{"formula": "Y3O (yttrium oxide)", "sg": "R-3c", "xc": "DFT-HSE06", "electronic density of states near the Fermi level (within about 0.4 eV) [states/eV per atom]": 0.789}
{"formula": "Ba2Se3", "sg": "P-1", "case": "(001) surface, 19.5 Å film", "xc": "DFT-HSE06", "theoretical VBM–CBM gap [eV]": 2.47}
{"formula": "TaCrGa intermetallic", "sg": "C2/m", "case": "manganese on the chromium site (MnCr), 1 out of 12", "xc": "DFT-PBEsol", "substitutional energy [eV]": -0.24}
{"formula": "FeSn4", "sg": "P4/mcc", "case": "(101) surface, 8.5 Å film", "xc": "DFT-r2SCAN", "electronic density of states near the Fermi level (within about 0.2 eV) [states/eV per atom]": 0.395, "spin polarization near the Fermi level [%]": -12.25, "maximum local spin moment [μ_B]": 2.308}
{"formula": "Co2Ge", "sg": "Pnma", "case": "(100) surface, 4.9 Å film", "xc": "DFT-r2SCAN", "electron work function [eV]": 4.35}
{"formula": "wolframite indium tantalate", "xc": "DFT-PBEsol", "shortest interatomic distance [angstrom]": 1.898}
{"formula": "PtNi2Cu5 intermetallic", "sg": "I4/mmm", "xc": "DFT-PBEsol", "lowest ω_opt(Γ) (< 0 if imaginary) [cm⁻¹]": 109.2}
{"formula": "Cd8S4SeTe3", "sg": "P1", "xc": "DFT-HSE06", "theoretical largest gap near E_F [eV]": 1.057, "theoretical energy gap between occupied and unoccupied states [eV]": 1.057}
{"formula": "Mg3Rh3Bi intermetallic", "sg": "R-3m", "case": "gold on the bismuth site (AuBi), 1 out of 4", "xc": "DFT-PBEsol", "electronic density of states near the Fermi level (within about 0.4 eV) [states/eV per atom]": 0.281}
{"formula": "ordered In0.375Ga0.625Se0.5S0.5", "sg": "P3m1", "case": "iodine on the selenium site (ISe) (site 4 of 4), 1 out of 12", "xc": "r²SCAN+rVV10", "substitutional energy [eV]": 1.68}
{"formula": "Zr2TiRh3 intermetallic", "sg": "Immm", "case": "neutral rhodium-on-zirconium antisite defect (RhZr), 36-atom supercell, elemental reference states", "xc": "DFT-r2SCAN", "E_form [eV]": 1.76}
{"formula": "Hf3TaS2Se6", "sg": "P2/m", "case": "sheet, 1 layer", "xc": "r²SCAN+D3(BJ)", "cleaving energy [J/m^2]": 0.37}
{"formula": "DyAgCu4", "sg": "F-43m", "case": "In substituting for Ag, 1 in 4", "xc": "DFT-r2SCAN", "remark": "doubtful: the cells may be in different spin or electronic states, so their differences needn't come from the stated change", "substitutional energy [eV]": -1.00}
{"formula": "Rh5InAl4", "sg": "P4/mmm", "case": "(110) surface, 8.4 Å film", "xc": "r²SCAN+D3(BJ)-ATM", "electron work function [eV]": 4.69}
{"formula": "Hf2NbGe", "sg": "P4/mmm", "case": "(110) surface, 9.8 Å film", "xc": "DFT-r2SCAN", "average nearest-neighbor distance ⟨d_NN⟩ [angstrom]": 2.857, "slab thickness between the outermost nuclei [angstrom]": 7.922, "shortest interatomic distance [angstrom]": 2.804}
{"formula": "MoOICl3", "sg": "P1", "xc": "r²SCAN+rVV10", "V/N [Å^3/atom]": 25.1}
{"formula": "YAgZrS4 (yttrium silver zirconium sulfide)", "sg": "Imma", "xc": "MS0", "strong-absorption onset (α = 10 μm⁻¹) [eV]": 2.465, "power reflection coefficient at 589 nm [%]": 26.80, "n at 589 nm": 3.128, "589 nm extinction coefficient": 0.234, "n at 193 nm": 2.298, "193 nm extinction coefficient": 1.390}
{"formula": "Ti3AlC", "sg": "Pm-3m", "xc": "DFT-PBEsol", "electronic density of states near the Fermi level (within about 0.4 eV) [states/eV per atom]": 0.655, "G_H [GPa]": 108.2, "E_VRH [GPa]": 265.9, "C11 [GPa]": 346.9, "C12 [GPa]": 71.94, "C44 [GPa]": 92.13, "expt.": "shear modulus 83.4 GPa (powder), Young's modulus 208.9 GPa (powder)"}
{"formula": "Sc5Ti3N8 (scandium titanium nitride)", "sg": "R-3m", "xc": "HSEsol", "electronic density of states near the Fermi level (within about 0.4 eV) [states/eV per atom]": 0.205}
{"formula": "ZrPtGe (zirconium platinum germanide)", "sg": "Pnma", "case": "(001) surface plane, 15.3 Å thick", "xc": "MACE-MPA-0 (machine-learned potential)", "E_surf [J/m^2]": 1.84}
{"formula": "Li2InGaTe4", "sg": "I-4", "case": "neutral Li-on-In antisite, 40-atom cell", "xc": "DFT-r2SCAN", "mean outward displacement of first-shell atoms from the defect site [angstrom]": -0.056, "maximum change in position of a host atom [angstrom]": 0.071}
{"formula": "GaIn2Te2Se", "sg": "I4mm", "case": "neutral tellurium vacancy (VTe) (next to 4 Ga and 2 In), 30-atom simulation cell", "xc": "DFT-HSE06", "electronic density of states near the Fermi level (within about 0.4 eV) [states/eV per atom]": 0.271}
{"formula": "cristobalite-like germanium diselenide", "sg": "I-42d", "case": "magnesium on the germanium site (MgGe), 10% Mg doping", "xc": "DFT-PBEsol", "remark": "doubtful: the moment doesn't fit the electron count, so bands are partly filled on this k-mesh", "total magnetization of the cell [μ_B]": 1.19, "maximum local spin moment [μ_B]": 0.093}
{"formula": "ordered BaSe0.8Te0.2", "sg": "Immm", "case": "(100) surface plane, 4.7 Å thick", "xc": "PET-OMAD-S (machine-learned potential)", "E_surf [J/m^2]": 0.45}